Calculated properties

Crystal, Symmetry, Case, experiment, Functional, Result
Th2SbN2, I4/mmm, 2 GPa, "Th2SbN2 (I4/mmm) at ambient pressure: a = 4.049, c = 13.57 Å (X-ray diffraction); Th2SbN2 (U2N2Sb type, I4/mmm) at ambient pressure: density = 9.17 g/cm³ (X-ray density)", r²SCAN, lattice parameter a 4.028 Å; lattice constant c 13.71 Å; density ρ 9.166 g/cc; mean NN distance 2.588 Å; mean distance between the antimony site and the 20 closest atoms 3.852 Å
SnSiGe2, P-4m2, -, -, PBE, lattice parameter a 4.168 Å; lattice constant c 11.84 Å; density ρ 4.715 g/cc; mean NN distance 2.535 Å; distance from tin to the closest atom in its first coordination shell 2.634 Å; distance from tin to the furthest atom in its first coordination sphere 2.645 Å
strontium titanate (SrTiO3), Amm2, under biaxial strain of -2% in the (010) plane, unstrained SrTiO3 (Pm-3m): density = 5118 kg/m³ (single crystal), PBE, lattice parameter a 3.851 Å; unit-cell parameter b 5.655 Å; lattice constant c 5.499 Å; density ρ 5.088 g/cc; mean NN distance 2.055 Å; distance from strontium to the closest atom in its first coordination shell 2.654 Å
Zr5CN4, C2/m, +1% biaxial strain in the (100) plane, -, r²SCAN, lattice parameter a 10.78 Å; unit-cell parameter b 3.298 Å; lattice constant c 8.070 Å; density ρ 6.992 g/cc; mean NN distance 2.286 Å; distance from carbon to the closest atom in its first coordination shell 2.272 Å
Hf3ScTi4Si8, Pm, under biaxial strain of +2.4% in the (001) plane, -, PBEsol, lattice parameter a 6.879 Å; unit-cell parameter b 3.757 Å; lattice constant c 10.06 Å; density ρ 6.364 g/cc; mean NN distance 2.536 Å; distance from hafnium to the closest atom in its first coordination shell 2.659 Å
manganese distannide (MnSn2), I4/mcm, -, "a = 6.65, c = 5.43 Å (CuAl2 type (C16))", PBE, lattice parameter a 6.619 Å; lattice constant c 5.401 Å; density ρ 8.207 g/cc; mean NN distance 2.778 Å; distance from tin to the closest atom in its first coordination shell 2.818 Å; distance from tin to the furthest atom in its first coordination sphere 3.497 Å
ScCdInO4, R3m, under biaxial strain of -2% in the (11-20) plane, -, PBEsol, lattice parameter a 3.463 Å; lattice constant c 26.79 Å; density ρ 5.887 g/cc; mean NN distance 2.095 Å; distance from oxygen to the closest atom in its first coordination shell 2.042 Å; distance from oxygen to the furthest atom in its first coordination sphere 2.293 Å
NbNBr, -, nanosheet, -, PBE, lattice parameter a 3.317 Å; mean NN distance 2.291 Å; thickness t measured between outermost atomic centres 2.733 Å